First-principles data

Task: estimate the HSE06 hybrid DFT result for Pd3Pt3Cu2 (space group Immm).
Answer: calculated bandgap 0.00 eV

Q: What does DFT (PBEsol) give for Mg2AgGaTe4 (space group I-42m) (+3% [001] uniaxial strain)?
A: The calculated bandgap is 1.18 eV.

When In0.75Al0.25P (alloy, P63mc) is measured, the band gap is 2.05 eV (nanostructure, 300 K, cathodoluminescence).
Task: estimate the HSE06 hybrid DFT result for ordered In0.75Al0.25P (space group Pmm2).
Answer: calculated bandgap 1.92 eV

Q: What does HSE06 hybrid DFT give for Ga2S2Te (space group Cc) (-1.5% [100] uniaxial strain)?
A: The calculated bandgap is 2.67 eV.

As measured, TeO3 (R-3c) has a band gap of 3.25 eV (VF3-type rhombohedral (phase I, beta-TeO3), powder).
Q: What does GW (G₀W₀@HSE06) give for TeO3 (space group R-3c)?
A: The calculated bandgap is 3.91 eV.

Q: What does rev-vdW-DF2 give for 2H-TaS2 (+3% (0001) biaxial strain, out-of-plane dimension fixed)?
A: The calculated bandgap is 0.00 eV.

Q: What does HISS give for Sc4Ga3N7 (space group R3m)?
A: The calculated bandgap is 2.28 eV.

Task: estimate the DSH result for CsSiSe3 (space group P-1).
Answer: calculated bandgap 3.09 eV

In the lab, Sr2SnO4 (Cmce) shows an optical gap of 4.6 eV (roughly, at an unstated temperature, by optical absorption).
Task: estimate the PBE0 result for Sr2SnO4 (space group Cmce).
Answer: calculated bandgap 5.40 eV

Task: estimate the AM05 result for CsPbInCl6 (space group P312).
Answer: calculated bandgap 3.38 eV

Task: estimate the HSE06 hybrid DFT result for Ga5N4P (space group Imm2).
Answer: calculated bandgap 0.63 eV

Q: What does PBEsol+DMFT give for WMoN (space group P4/nmm)?
A: The calculated bandgap is 0.00 eV.

Task: estimate the HSE06 hybrid DFT result for ordered Mg0.8Cd0.2S0.2Se0.8 (space group Imm2).
Answer: calculated bandgap 3.28 eV

Q: What does SCAN give for CaCuN (space group P42/mmc)?
A: The calculated bandgap is 0.54 eV.

Q: What does SCAN give for In2GaP3 (space group I-4m2) (under an applied pressure of 2 GPa)?
A: The calculated bandgap is 1.29 eV.

Task: estimate the DFT-LDA result for NbMn4Pb (space group F-43m).
Answer: calculated bandgap 0.00 eV

Task: estimate the r2SCAN meta-GGA result for Cu5InP (space group P4/mmm).
Answer: calculated bandgap 0.00 eV

Task: estimate the HSE12 result for Pt2PdAu3 (space group P-3m1).
Answer: calculated bandgap 0.00 eV

Task: estimate the HSE06 hybrid DFT result for LiSrAs (space group P63/mmc).
Answer: calculated bandgap 1.91 eV

Q: What does DD-r2SCANH give for FrCsTiCl6 (space group F-43m)?
A: The calculated bandgap is 5.32 eV.

Q: What does HSE12s give for HfAuAl (space group P63/mmc)?
A: The calculated bandgap is 0.00 eV.

Task: estimate the HSE12s result for NbMoSi4C6 (space group P3m1).
Answer: calculated bandgap 0.00 eV

Task: estimate the AK13 result for ordered AlP0.25As0.75 (space group I-42m).
Answer: calculated bandgap 2.67 eV

Task: estimate the HISS+SOC result for Cu2HgTiSSe3 (space group Cm) (applied [001]–[010] shear of +3%).
Answer: calculated bandgap 1.40 eV